First-principles data

trigonal Sc$_2$YN$_3$ (10-10) (P-3m1), film thickness 8.5 Å
functional: PBEsol
density of states within about 0.2 eV of the Fermi level: 0.356 states/eV per atom

W2MoS3Se3 (Cm), sheet, 2 layers
functional: PBE+D3(BJ)
mean distance to the nearest neighbour: 2.448 Å
height between the outermost atoms: 9.708 Å
mean spacing of the layers: 6.282 Å

rhombohedral PbBrI (R3m), sheet, 1L
functional: r²SCAN+rVV10
cleavage energy: 0.17 J/m2

M'-YTaO$_4$ (010) (P2/c), film thickness 11.1 Å
functional: HSE06@PBE
theoretical smallest direct gap: 6.199 eV
measured: bulk YTaO4 (C2/c): optical gap = 5.0 eV (single crystal, absorption edge from Tauc plots of polarized transmittance)